Calculated properties

crystal & symmetry & system & experiment & method & remark & result \\
\hline
4H-zinc(II) sulfide & P6$_3$mc & P63mc starting geometry (form 2) & ZnS (phase not stated): formation enthalpy = -202.9 kJ/mol (298 K) & PBE & - & heat of formation -0.82 eV per atom \\
trigonal ScY$_2$N$_3$ & P$\bar{3}$m1 & - & - & PBEsol & doubtful & Voigt–Reuss–Hill shear modulus 134.4 GPa; E$_{Hill}$ 323.5 GPa; elastic stiffness c11 356.0 GPa; elastic stiffness c12 94.65 GPa; elastic stiffness c13 91.42 GPa; elastic stiffness c33 366.4 GPa \\
cubic V$_6$FePt & Pm$\bar{3}$ & - & - & SevenNet-l3i5 (machine-learned potential) & without LO-TO splitting & top zone-centre optical mode 254 cm⁻¹ \\
Sb2SSeTe & - & free-standing 2D crystal & - & HSE06@PBE & - & theoretical minimum vertical band gap 1.565 eV \\
hexagonal TaGe & P6$_3$/mmc & - & - & PBE & - & N(E) within ~0.2 eV of E$_F$ 0.839 states/eV per atom; Fermi velocity averaged over the Fermi surface 3.908 10⁵ m/s \\
orthorhombic Hf$_3$VO$_8$ & Immm & - & - & PBEsol & - & heat of formation -3.27 eV per atom \\
monoclinic ordered In$_{2.5}$Al$_{0.5}$N$_2$P & Cm & uniaxial strain ∥ [100]: +2.4% & - & PBE & - & cell parameter a 14.13 Å; lattice parameter b 3.649 Å; c 8.787 Å; mass per unit volume 5.493 g/cm³; mean distance to the closest neighbouring atom 2.177 Å; shortest Al nearest-neighbour distance 1.894 Å \\
trigonal ScInGa$_2$O$_6$ & P3m1 & at p = 2 GPa & - & PBEsol & without LO-TO splitting & top zone-centre optical mode 721 cm⁻¹ \\
Nb3VC2N2 & R3m & on the lattice of Hf3VC2N2 & - & optB86b-vdW & - & N(E) within ~0.2 eV of E$_F$ 0.519 states/eV per atom \\
cubic SrTiO3 & Pm-3m & - & shear modulus = 115 GPa, Young's modulus = 285 GPa, C11 = 318.1 GPa (cubic, single crystal), C12 = 102.7 GPa (single crystal, 300 K), C44 = 127 GPa (cubic) & PBEsol & - & Voigt–Reuss–Hill shear modulus 118.5 GPa; E$_{Hill}$ 293.4 GPa; elastic stiffness c11 351.7 GPa; elastic stiffness c12 103.8 GPa; elastic stiffness c44 115.0 GPa \\
MnIr2Au & Pmm2 & on the lattice of MnCo2Au & - & PBE & - & magnetic moment 0.84 μB/atom \\
LaScIr4 & F-43m & - & - & PET-OMat-S (machine-learned potential) & - & Voigt–Reuss–Hill shear modulus 60.14 GPa; E$_{Hill}$ 163.0 GPa; elastic stiffness c11 248.6 GPa; elastic stiffness c12 157.2 GPa; elastic stiffness c44 72.26 GPa \\
rhombohedral Li$_2$ZrMoO$_6$ & R3 & - & - & PET-OMat-S (machine-learned potential) & - & V/N 11.0 Å3/atom \\
monoclinic In$_4$Al$_2$P$_3$N$_3$ & Cm & - & - & PBEsol & - & N(E) within ~0.4 eV of E$_F$ 0.070 states/eV per atom; Voigt–Reuss–Hill shear modulus 42.56 GPa; E$_{Hill}$ 112.0 GPa \\
cubic Co$_5$O$_8$ & F$\bar{4}$3m & - & - & r2SCAN & - & magnetic moment 0.15 μB/atom \\
rhombohedral Au$_3$AsS$_3$ & R3c & - & - & r2SCAN & - & theoretical minimum vertical band gap 1.711 eV \\